NiO (space group R-3m), +0.75% uniaxial strain along [1-100] / r2SCAN / maximum site-projected spin moment: 1.558 Bohr magnetons / strain-induced change in total energy: 0.335 meV atom⁻¹ / uniaxial stress (tension positive): 1.820 GPa [experimental value: unstrained NiO (NaCl type, rhombohedrally distorted, R-3m): ordered moment 1.8 μB (for Ni)]
B$_{6}$P$_{3}$BiSb$_{2}$ (space group P3m1, trigonal) / HSE06 (remark: doubtful: it includes the strain energy of another functional's geometry) / E$_{f}$: 0.2 eV/atom
Mg$_{2}$ZnO$_{3}$ (magnesium zinc oxide) (space group I4/mmm, tetragonal), +0.5% isotropic strain within the (100) plane / MACE-MPA-0 (machine-learned potential) / strain-induced change in total energy: 0.508 meV atom⁻¹ / half-trace of the in-plane stress tensor (compression negative): 1.639 GPa
FrRb2VTe4 (space group I-42m), on the lattice of FrRb2TaTe4 / HSE06 / computed minimum direct band gap: 1.582 eV / harmonic average of the effective mass of holes over crystal directions: 0.941 m_e
MnAl (space group Pm-3m), +1.5% uniaxial strain along [111], other dimensions held / r2SCAN / net magnetization: 1.6 Bohr magnetons per atom
Sc2RePt3Si4 (space group P-4m2) / HSE12 / cell volume per atom: 16 Å3/atom
Ge2SeTe (space group Cm) / r2SCAN+rVV10 / E$_{f}$: -0.1 eV/atom
phosphorus (space group Pa$\bar{3}$, cubic), under 6 GPa pressure / LDA / computed VBM–CBM gap: 0.0 eV [experimental value: P (black phosphorus (orthorhombic), Cmce) at ambient pressure: band gap 0.33 eV (4.4 K, scanning tunneling spectroscopy)]
wollastonite-type calcium metagermanate / PBEsol / average electron effective mass: 0.44 m_e
bismuthinite (Bi2S3) (space group Pnma), +3% biaxial strain in the (100) plane, other dimensions held / rev-vdW-DF2 / harmonic average of the effective mass of holes over crystal directions: 1.808 m_e / strain-induced change in total energy: 13.07 meV atom⁻¹ / half-trace of the in-plane stress tensor (compression negative): 2.666 GPa
ZrTeClI (space group R3m, rhombohedral) / rVV10 / computed VBM–CBM gap: 0.5 eV
strontium nitride (space group R$\bar{3}$c, rhombohedral) / r2SCAN / bulk modulus: 58 GPa
KCdBiBr6 (space group P312) / PET-OMAD-S (machine-learned potential) / C44: 4.37 GPa / Voigt-Reuss-Hill Poisson ratio ν$_{VRH}$: 0.347 / isotropic aggregate V$_{P}$: 2.032 km s⁻¹ / polycrystalline shear wave velocity: 0.983 km s⁻¹ / Debye temperature Θ$_{D}$ from the average sound velocity: 99.96 K
CrIr3 (space group Pm-3m), +1.5% uniaxial strain along [111], other dimensions held / OFR2 / DOS near E$_{F}$ (about ±0.2 eV): 0.721 states/eV per atom / average band velocity magnitude at E$_{F}$: 5.700 10⁵ m/s / spin polarization ratio near the Fermi energy: 40.35 % / maximum site-projected spin moment: 1.980 Bohr magnetons / strain-induced change in total energy: 6.355 meV atom⁻¹ / uniaxial stress (tension positive): 9.953 GPa
tin dioxide (space group Fd$\bar{3}$m, cubic) / MACE-MPA-0 (machine-learned potential) / cell volume per atom: 15 Å3/atom [experimental value: SnO2 (P42/mnm): volume 11.92 Å³/atom (diffraction)]
V-Mo-W compound V$_{9}$MoW (space group Cm, monoclinic) / SG4 / DOS near E$_{F}$ (about ±0.4 eV): 1.362 states/eV per atom
Gd-Pt-Hg-Ga compound Gd$_{4}$PtHg$_{2}$Ga (space group Pmmm, orthorhombic), uniaxial strain ε = -0.75% along [010] / HISS / DOS near E$_{F}$ (about ±0.2 eV): 0.503 states/eV per atom / spin polarization ratio near the Fermi energy: 23.80 % / maximum site-projected spin moment: 7.169 Bohr magnetons / strain-induced change in total energy: 0.331 meV atom⁻¹ / uniaxial stress (tension positive): -0.452 GPa
Fe-Co-Pd-Au compound Fe$_{2}$Co$_{2}$Pd$_{5}$Au$_{3}$ (space group Cm, monoclinic) / PET-OMat-S (machine-learned potential) / cell volume per atom: 15 Å3/atom
Zr-Mn-Rh compound ZrMnRh$_{2}$ (space group P4/mmm, tetragonal) / WC / computed VBM–CBM gap: 0.0 eV
Ba-Sr-Hg compound BaSr$_{2}$Hg$_{4}$ (space group Immm, orthorhombic), -1.5% isotropic strain within the (001) plane / MS-B86bl / DOS near E$_{F}$ (about ±0.2 eV): 0.763 states/eV per atom
NbPtSTe$_{3}$ (space group P3m1, trigonal) / HISS / computed VBM–CBM gap: 0.0 eV
Y-Pt-Pb-Ga compound Y$_{2}$Pt$_{4}$PbGa (space group P$\bar{3}$m1, trigonal) / HSE06 (remark: doubtful: it includes the strain energy of another functional's geometry) / E$_{f}$: -1.1 eV/atom
C9H8BrNS (space group No. 2) / PET-OMat-S+D3(BJ) (machine-learned potential) (remark: doubtful: the cell's symmetry or starting geometry may have kept it from a lower structure) / cell volume per atom: 11 Å3/atom
Co-Cu-In compound Co$_{3}$CuIn$_{4}$ (space group P3m1, trigonal) / rVV10 / net magnetization: 0.6 Bohr magnetons per atom